* Y2Pt4In3Si (space group P-4m2, #115): DFT-r2SCAN compression modulus 123 GPa
* Sc2CuAs2 (space group P6_3/mmc, #194): DFT-r2SCAN compression modulus 102 GPa
* SrGaGeH (space group P3m1, #156): DFT-r2SCAN compression modulus 53 GPa
* cristobalite-type BAsO4 (space group I-4): DFT-r2SCAN compression modulus 58 GPa; vs measured: bulk modulus 49 GPa (powder, high-pressure X-ray diffraction)